LiMg2Cd3O8 (R3m) was studied in DFT-PBEsol, where its volume equals 12.4 Å³ per atom. Within DFT-PBE, gallium monoarsenide (GaAs) (P4/mmm) is found to have a volume of 20.3 Å³ per atom. Experimentally, GaAs (F-43m) has a volume of 22.59 Å³/atom (diffraction).